Computed values

Within SevenNet-l3i5 (machine-learned potential), rhombohedral Co$_{3}$Cu$_{3}$Al$_{2}$ intermetallic (R-3m, rhombohedral) is found to have a bulk elastic modulus of 178 GPa.
Within SevenNet-0 (machine-learned potential), κ-Co$_{3}$AlC (using the Co$_{3}$ZnC cell parameters) is found to have a bulk elastic modulus of 211 GPa.
Within PET-OMat-S (machine-learned potential), VSiC2 (P3m1) is found to have a bulk elastic modulus of 196 GPa.
rhombohedral Ga$_{5}$AsSb$_{4}$ (R3m, rhombohedral) was studied in PET-MAD-S 1.6 (machine-learned potential), where its bulk elastic modulus equals 52 GPa.
chalcopyrite ZGP (I-42d, tetragonal) was studied in r2SCAN meta-GGA, where its bulk elastic modulus equals 84 GPa. Experiment gives ZnGeP2 (I-42d) a bulk modulus of 79 GPa (energy-dispersive x-ray diffraction in a diamond anvil cell).
Within MACE-MPA-0 (machine-learned potential), Ba2HfTe4 (I4/mmm) is found to have a bulk elastic modulus of 39 GPa.
hexagonal RbPb$_{2}$PBr$_{2}$ (P-6m2, hexagonal) was studied in GGA-PBE, where its bulk elastic modulus equals 27 GPa.
Within PET-OMAD-S (machine-learned potential), trigonal In$_{3}$P$_{2}$Sb (P3m1, trigonal) is found to have a bulk elastic modulus of 54 GPa.